Within PBEsol, rutile MoO2 (remark: doubtful) is found to have a largest spin moment on one atom of 1.025 μB.

Within PW91, K2NiF4-type RuSr2O4 (+3% biaxial strain in the (100) plane) is found to have a density of states within about 0.2 eV of the Fermi level of 0.474 states/eV per atom.

Within optB86b-vdW, Co4AgCu3 in I4/mmm (+0.8% uniaxial strain along [001]) is found to have a net magnetic moment of 0.85 μB/atom.

Within PBE, TaWRu in P3m1 is found to have a density of 15.88 g/cm³, a mean distance to the nearest neighbour of 2.743 Å, a lattice constant a of 2.848 Å, a lattice constant c of 6.935 Å and a mean distance from the Ru site to its 12 nearest neighbours of 2.806 Å.

Within AM05, HfSiO4 in F-43m is found to have a formation energy of -2.96 eV/atom. When HfSiO4 (I41/amd) is measured, the formation enthalpy is -2050 kJ/mol (powder, 298 K, drop solution calorimetry).

InSbTe4 in Cmmm was studied in PBEsol (remark: without LO-TO splitting), where its highest zone-center phonon frequency equals 150 cm-1.

Al2NP in P3m1 was studied in PET-OMat-S (machine-learned potential), where its bulk modulus equals 114 GPa.

Within PBEsol, Tl3AsO3 in R3m is found to have a mean electron effective mass of 0.58 m_e.

FeB-type ZrSi was studied in PBEsol, where its volume equals 17.3 Å³/atom. Experiment gives it a volume of 17.41 Å³/atom (diffraction).

Within PBE, rhombohedral Al4C3 (+1.2% uniaxial strain along [1-100]) (remark: doubtful) is found to have a mean electron effective mass of 0.35 m_e.

Within GFN1-xTB (tight binding), WS3 in P6/mmm (at 3 GPa) is found to have a volume of 26.7 Å³/atom.

B2 RbBr was studied in MACE-MPA-0 (machine-learned potential), where its formation energy equals -1.84 eV/atom. Measurements on RbBr (Fm-3m) find a formation enthalpy of -389 kJ/mol (298 K).

Within SevenNet-l3i5 (machine-learned potential), ScCu2N2I in I-4m2 is found to have a lowest optical phonon at the zone centre (negative if imaginary) of 52.72 cm⁻¹.

MnP-type NiSi in Pnma was studied in LDA (remark: doubtful: it includes the strain energy of another functional's geometry), where its formation energy equals -0.60 eV/atom. Measurements on it find a formation enthalpy of -85.3 kJ/mol (298 K).

NbTaNa2O6 in C2 was studied in PBEsol, where its formation energy equals -2.61 eV/atom.

ZrPb2GeN4 in Cm (at 5 GPa) was studied in PBE, where its calculated smallest direct gap equals 2.168 eV.

Pd2NiSi6 in I4/mmm was studied in PBEsol, where its calculated band gap equals 0.00 eV.

TiHfGe2Si2 in F222 (-3% uniaxial strain along [100]) was studied in PET-OMat-S (machine-learned potential), where its volume equals 15.9 Å³/atom.

Mo3WSe4Te4 in Imm2 was studied in HSE06, where its calculated band gap equals 1.16 eV.

W2NbCN2 in P-6m2 (-2.4% uniaxial strain along [0001]) was studied in PBEsol, where its calculated band gap equals 0.00 eV.

Within PBE, SnZnO3 in C2/m (-1% uniaxial strain along [010]) (remark: doubtful) is found to have a hole mass (harmonic mean over directions) of 2.893 m_e.

Sb4S4BrI3 in Pm (-0.5% uniaxial strain along [001]) was studied in PBE+D3(BJ), where its mean electron effective mass equals 0.35 m_e.

Ru4Fe3CaO12 in Im-3 was studied in r²SCAN, where its largest spin moment on one atom equals 3.840 μB.

AlGa4InN6 in P3m1 was studied in PBE, where its lattice constant a equals 3.257 Å, its lattice constant c equals 16.00 Å, its density equals 5.700 g/cm³ and its mean distance to the nearest neighbour equals 1.965 Å.

Within r²SCAN+D3(BJ)-ATM, Ti3ZrO8 in Cm (+2.4% biaxial strain in the (100) plane) is found to have a volume of 12.9 Å³/atom.

rhombohedral Cr2Se3 was studied in PBE, where its volume equals 20.5 Å³/atom. Experimentally, Cr2Se3 (R-3) has a volume of 19.49 Å³/atom (diffraction).

Within PET-MAD-S 1.6 (machine-learned potential), HfTiNb2N4 in Pmm2 is found to have a bulk modulus of 235 GPa.

Tl2Ga2SSe3 in P3m1 (at 1.5 GPa) was studied in HSE06 (remark: doubtful: the step to a band edge, which was taken from another method's bands, may not hold here), where its calculated band gap equals 0.51 eV.

NiFe3N in Pm-3m (at 6 GPa) was studied in RPBE, where its net magnetic moment equals 1.38 μB/atom. Experiment gives NiFe3N (Pm-3m) at ambient pressure a saturation moment per atom of 1.44 μB.

A two-dimensional (2D) nanosheet of HfSeTe was studied in LDA, where its lowest optical phonon at the zone centre (negative if imaginary) equals 94.21 cm⁻¹.

Zn2CdMgS4 in P3m1 (-2% uniaxial strain along [0001]) was studied in PBE, where its mean electron effective mass equals 0.18 m_e.

ScBN2 in Pmm2 (on the lattice of GaBN2) was studied in LDA, where its calculated band gap equals 0.00 eV.